First-principles data

We ran DFT (LDA) on the (100) facet of ordered Si₀.₅Ge₀.₅O₂ (#4) (4.4 Å film) and found that its computed electronic band gap is 3.91 eV. In the lab, HfSe2 (P-3m1) shows a band gap of 1.1 eV. When 1T-HfSe2 (P-3m1) is calculated with HSE06@PBE, the computed electronic band gap is 1.03 eV. When the (100) surface of Co2HfSi2 (I4/mmm) (7.5 Å film) is calculated with WC, the computed electronic band gap is 0.00 eV. We ran DFT (PBEsol) on anti-CdI2-type dititanium oxide (#164) and found that its computed electronic band gap is 0.00 eV. We ran DFT (r2SCAN) on NbTaGeSe (#1) and found that its computed electronic band gap is 0.00 eV. When the (100) surface of Y2Ni2Ge (Immm) (4.1 Å film) is calculated with DFT (r2SCAN), the computed electronic band gap is 0.00 eV. We ran GW (G0W0 from PBE) on TiGeO₄ (#30) and found that its computed electronic band gap is 4.19 eV. When the (010) facet of AlTlPAs (#6) (6.2 Å film) is calculated with DFT (PBE), the computed electronic band gap is 0.63 eV. When bulk BiPO4 (phase not stated) is measured, the band gap is 3.7 eV. We ran HSE06@PBE on the (001) facet of BiPO₄ (bismuth phosphate) (#63) (7.2 Å film) and found that its computed electronic band gap is 5.57 eV. Experiment gives bulk TiSi (Pnma) a band gap of 0 eV (metallic, no gap). We ran vdW-DF-C09 on the (100) facet of FeB-type titanium monosilicide (#62) (12.9 Å film) and found that its computed electronic band gap is 0.00 eV. When ZnHg3Cd4Te8 (C2) is calculated with DFT (PBEsol) (remark: doubtful: the gap is so narrow that the bands may be crossed or inverted), the computed electronic band gap is 0.11 eV. Experiment gives CdS (phase not stated) a band gap of 2.42 eV (direct, bulk). When rock-salt cadmium sulfide is calculated with GW (G0W0 from PBE), the computed electronic band gap is 0.76 eV. When Hg₄TeSO₈ (#3) is calculated with HSE06@PBE, the computed electronic band gap is 2.11 eV. When the (001) surface of ReSTe (F-43m) (10.2 Å film) is calculated with hybrid DFT (HSE06), the computed electronic band gap is 0.00 eV. As measured, bulk GaN (β, F-43m) has a band gap of 3.23 eV (300 K, direct). We ran WC+SOC on the (110) facet of cubic gallium nitride (9.5 Å film) and found that its computed electronic band gap is 1.68 eV. When TiTl₂F₆ (#164) is calculated with HSEsol, the computed electronic band gap is 5.08 eV. When the (11-20) facet of ordered SnS₀.₅Se₀.₅ (#166) (6.2 Å film) is calculated with hybrid DFT (HSE06) (remark: doubtful: the step to a band edge, which was taken from another method's bands, may not hold here), the computed electronic band gap is 0.00 eV. When ordered AlAs₀.₇₅Sb₀.₂₅ (#8) is calculated with HSE06@PBE, the computed electronic band gap is 1.64 eV. Experiment gives bulk LaVO4 (monoclinic monazite, P21/c) a band gap of 3.5 eV (powder). We ran hybrid DFT (HSE06) on the (110) facet of zircon-type lanthanum vanadate (5.3 Å film) and found that its computed electronic band gap is 4.88 eV. When the (010) surface of WMo (Cmmm) (18.0 Å film) is calculated with DFT (PBE), the computed electronic band gap is 0.00 eV. As measured, bulk Sb (amorphous) has a band gap of 0.1 eV. When the (11-20) facet of rhombohedral antimony (#166) (19.5 Å film) is calculated with PW91, the computed electronic band gap is 0.00 eV. We ran hybrid DFT (HSE06) on Rb₂ZrF₆ (rubidium hexafluorozirconate) (#164) and found that its computed electronic band gap is 9.27 eV. As measured, bulk NiZr2 (I4/mcm) has a band gap of 0 eV (a metal, no gap). We ran DFT (PBE) on the (101) facet of NiZr₂ (#140) (8.0 Å film) and found that its computed electronic band gap is 0.00 eV. When ordered BiSbSe₁.₅Te₁.₅ (#8) is calculated with DFT (LDA) (remark: doubtful: it relaxed to a cell whose proportions differ from the given one's by over 8%), the computed electronic band gap is 0.09 eV.